Calculated properties

- tetragonal barium iron tantalate (Ba2FeTaO6) (#123), uniaxial strain ε = -1.5% along [110]: DFT-r2SCAN (remark: not the ground state) total magnetic moment per atom 0.47 Bohr magnetons per atom
- B20 manganese monosilicide (#198): DFT (LDA) total magnetic moment per atom 0.50 Bohr magnetons per atom [expt.: saturation moment per atom 0.2 μB (cubic B20, single crystal, SQUID magnetometry)]
- orthorhombic CoNiSi (#38): DFT-r2SCAN total magnetic moment per atom 0.33 Bohr magnetons per atom
- triclinic Na2LiNi3O6 (#2): RPBE total magnetic moment per atom 0.25 Bohr magnetons per atom
- hexagonal La2Mn2N3Cl3 (#187): DFT-PBEsol total magnetic moment per atom 0.74 Bohr magnetons per atom
- hexagonal Cr2PSb (#187): DFT-PBE (remark: not the ground state) total magnetic moment per atom 1.15 Bohr magnetons per atom
- FePtCo (P3m1): DFT-PBE total magnetic moment per atom 1.59 Bohr magnetons per atom
- FeNiBr4, nanosheet: DFT-PBE total magnetic moment per atom 1.00 Bohr magnetons per atom
- trigonal Mo3ReS5Se3 (#156), (0001)-plane biaxial strain: +1.6%: LAK total magnetic moment per atom 0.08 Bohr magnetons per atom
- 2H-barium manganite (#194), (0001)-plane biaxial strain: -0.75%: DFT-PBEsol total magnetic moment per atom 0.60 Bohr magnetons per atom
- monoclinic NaLiNi2O4 (#12), +2% (001) biaxial strain, out-of-plane dimension fixed: DFT-PBE total magnetic moment per atom 0.25 Bohr magnetons per atom
- orthorhombic neodymium cuprate (Nd2CuO4) (#69): DFT-PBEsol total magnetic moment per atom 0.00 Bohr magnetons per atom
- half-Heusler NiMnSb (#216): DFT-PBE total magnetic moment per atom 1.33 Bohr magnetons per atom [expt.: saturation moment per atom 1.283 μB]
- orthorhombic RuCo7 (#38), +2% [010] uniaxial strain, lateral dimensions fixed: DFT-PBE total magnetic moment per atom 1.42 Bohr magnetons per atom
- rhombohedral Be3MnAu3Hg (#146), (0001)-plane biaxial strain: +3%: DFT-PBEsol total magnetic moment per atom 0.00 Bohr magnetons per atom
- rhombohedral Nd2AlGaO6 (#148), (0001)-plane biaxial strain: +3%: revTPSS total magnetic moment per atom 0.60 Bohr magnetons per atom
- Ba2PdNiF9 (P21): PBE+U total magnetic moment per atom 0.00 Bohr magnetons per atom
- tetragonal SmTiO2S (#123): DFT-PBE total magnetic moment per atom 1.15 Bohr magnetons per atom
- Ca3Ni2O6 (R-3c): DFT-r2SCAN total magnetic moment per atom 0.18 Bohr magnetons per atom
- triclinic CuC2N2Se2 (#2): PBE+D3(BJ) total magnetic moment per atom 0.13 Bohr magnetons per atom
- monoclinic nickel phosphorus trisulfide (NiPS3) (#12), (001)-plane biaxial strain: +0.75%: LDA+U total magnetic moment per atom 0.00 Bohr magnetons per atom
- orthorhombic FeNiSSe (#25): DFT (LDA) total magnetic moment per atom 0.00 Bohr magnetons per atom
- trigonal GeVCSn (#156): LAK total magnetic moment per atom 0.65 Bohr magnetons per atom
- hexagonal ReSTe (#187): DFT (LDA) total magnetic moment per atom 0.00 Bohr magnetons per atom